Computed values

HSE gives boron nitride (F-43m) (uniaxial strain ε = +1.2% along [001]) a volume of 6 Å³/atom. Experimentally, unstrained BN (F-43m) has a volume of 5.91 Å³/atom (diffraction). PET-OMAD-S (machine-learned potential) predicts that Mg2Ga2PN (Imma) has a volume of 16 Å³/atom. MACE-MPA-0+D3(BJ) (machine-learned potential) predicts that ordered CuIn0.5Ga0.5Se2 (I-42m) has a volume of 23 Å³/atom. AM05 predicts that HfCu3Se3S (R3m) has a volume of 22 Å³/atom. GGA-PBEsol predicts that YAuS2 (P2/m) has a volume of 22 Å³/atom. GGA-PBEsol gives Ba2Au3Si (Pmm2) a volume of 27 Å³/atom. HSE predicts that ZrTiPd (P4/nmm) (under biaxial strain of -1.6% in the (001) plane) has a volume of 18 Å³/atom. GGA-PBEsol gives CsLaZnTe3 (Cmcm) a volume of 38 Å³/atom. Experiment gives it a volume of 37.97 Å³/atom (153 K, diffraction). r2SCAN+SOC gives Ba2Ag2In (Immm) a volume of 32 Å³/atom. WC gives Al (Fm-3m) a volume of 16 Å³/atom. Experiment gives it a volume of 16.41 Å³/atom (diffraction). MACE-MPA-0 (machine-learned potential) predicts that ScHf2NbO8 (I-4) has a volume of 11 Å³/atom. MACE-MPA-0 (machine-learned potential) predicts that B2CSe (I-42d) has a volume of 10 Å³/atom. HSE predicts that rock salt tin telluride (Fm-3m) (uniaxial strain ε = +2% along [110]) has a volume of 33 Å³/atom. Measurements on unstrained SnTe (Fm-3m) find a volume of 31.11 Å³/atom (diffraction). HSE predicts that ZnSiSb2 (I-42d) (under biaxial strain of -0.5% in the (100) plane) has a volume of 27 Å³/atom. MACE-MPA-0 (machine-learned potential) gives cubic niobium-tin a volume of 19 Å³/atom. Measurements on it find a volume of 18.49 Å³/atom (diffraction). PBEsol+SOC predicts that RbLi2Bi (Pmmn) has a volume of 31 Å³/atom. r²SCAN gives ordered In0.5Ga0.5As0.25Sb0.75 (Pmm2) a volume of 30 Å³/atom. SevenNet-l3i5 (machine-learned potential) predicts that ordered GaSb0.5P0.5 (I-42d) has a volume of 25 Å³/atom. PET-MAD-S 1.6 (machine-learned potential) predicts that Au4Sc (I4/m) has a volume of 18 Å³/atom. DFT-LDA predicts that CdY3N (Pm-3m) has a volume of 21 Å³/atom. SCAN+rVV10 gives Cs2SiS3 (C2/m) a volume of 33 Å³/atom. r²SCAN gives CaGaAlS4 (Cmcm) a volume of 23 Å³/atom. GGA-PBEsol predicts that ZnAlPS (R3m) (under biaxial strain of +2% in the (10-10) plane) has a volume of 20 Å³/atom. GGA-PBEsol predicts that Cu2ZnSiS3Se (Cm) has a volume of 18 Å³/atom.